Calculated properties

Cs5Rb2Fe2F11 (space group Cmmm)
functional: r2SCAN+U
average volume per atom: 21 Å^3/atom

NbTe3 (space group Cmcm)
functional: rev-vdW-DF2
average volume per atom: 26 Å^3/atom

rhombohedral molybdenum trichloride (space group R-3)
functional: r2SCAN+rVV10
average volume per atom: 23 Å^3/atom
measured: MoCl3 (C2/c): volume = 22.32 Å³/atom (diffraction)

CuZn(OH)4 (space group Pc)
functional: r2SCAN+rVV10
average volume per atom: 8 Å^3/atom

orthorhombic BaSrHf2O6 (space group Imm2)
functional: r2SCAN+rVV10
average volume per atom: 14 Å^3/atom

trigonal Ta6CN2 (space group P-3m1)
functional: r²SCAN
average volume per atom: 14 Å^3/atom

Nd3Ni2CuGa3 (space group P-62m)
functional: GGA-PBE
average volume per atom: 20 Å^3/atom

monoclinic Na2VO2 (space group C2/m)
functional: r²SCAN
average volume per atom: 14 Å^3/atom

SrFe2P2 (space group I4/mmm)
functional: r²SCAN
average volume per atom: 18 Å^3/atom

NaF2 (space group P-1)
functional: r2SCAN+rVV10
average volume per atom: 13 Å^3/atom

CaNi(SeO3)2 (space group C2/c)
functional: r2SCAN+U
average volume per atom: 16 Å^3/atom

hexagonal ThPtC6 (space group P6/mmm)
functional: r2SCAN+rVV10
average volume per atom: 12 Å^3/atom